Calculated properties

## MgHg2 [P4/nmm]
r²SCAN results
cell volume per atom: 22.7 Å³/atom
experiment: MgHg2 (I4/mmm): volume 21.60 Å³/atom (diffraction)

## TlPb2Br5 [I4/mcm]
r²SCAN+rVV10 results
cell volume per atom: 30.7 Å³/atom

## CsCuZnTiSe4 [Ama2]
HSEsol results
remark: without LO-TO splitting
ω_max(Γ): 389 cm^-1

## ZrGeSb [P4/nmm], spin-orbit: if heavy
the Boltzmann equation for a metal (on r²SCAN's electron-phonon coupling, with PBEsol's spin-orbit correction) results
phonon-limited electrical resistivity at 300 K (r2SCAN, including any spin-orbit correction): 24.75 micro-ohm cm
lowest principal resistivity ρ_min at 300 K (phonon scattering only): 18.43 micro-ohm cm
ratio of the resistivity along the least conductive direction to that along the most conductive: 4.27
electronic mean free path ℓ at T = 300 K from r²SCAN, with any spin–orbit coupling correction included: 8.3 nm
r2SCAN Drude scattering time τ of electrons at 300 K, including any SOC correction: 10.6 fs
r2SCAN resistivity of a square wire of width 8 nm at 300 K, including any spin-orbit correction: 39.0 micro-ohm cm

## Ac2PbSe [Cmcm]
r²SCAN with the coupling to phonons results
r2SCAN Sommerfeld coefficient: 10.70 mJ/(mol K²)

## CdIn3Sn2 [P4/mmm]
r²SCAN results
density: 7.36 g cm⁻³
cohesive energy: 2.36 eV/atom
DOS at E_F: 0.44 per eV per atom

## NaMg2AlSe4 [Pmn21], (230) surface
r²SCAN results
surface energy σ: 0.44 J m-2

## CaCu4Si3 [P4/mmm]
r²SCAN results
v_F (rms): 7.75 10⁵ m/s
plasma frequency along the a axis: 6.29 eV
ω_p,b: 6.29 eV
plasma frequency along the c axis: 5.29 eV

## GdTiMoO6 [Pmc21]
r²SCAN+U results
incompressibility: 177 GPa

## La2ZnO2 [I4/mmm]
r²SCAN results
E_f: -2.49 eV/atom

## CsAu2In3 [R-3m]
r²SCAN results
G-modulus: 14 GPa
elastic modulus: 37 GPa

## Ca4CoHf6Ti5O27F [P1]
r²SCAN+rVV10 results
incompressibility: 176 GPa